{"formula": "TiS (titanium monosulfide)", "sg": "P-6m2, no. 187", "xc": "PET-OMat-S (machine-learned potential)", "mean atomic volume [Å³/atom]": 14.9, "experiment": "TiS (R-3m): volume = 14.86 Å³/atom (diffraction)"}
{"formula": "Ag2BrI", "sg": "R3m, no. 160", "xc": "PET-MAD-S 1.6+D3(BJ) (machine-learned potential)", "mean atomic volume [Å³/atom]": 32.2}
{"formula": "AuNiSb2", "sg": "P-3m1, no. 164", "xc": "PET-OMat-S (machine-learned potential)", "mean atomic volume [Å³/atom]": 20.9}
{"formula": "Li2TaNbO6", "sg": "R3, no. 146", "xc": "PW91", "mean atomic volume [Å³/atom]": 10.9}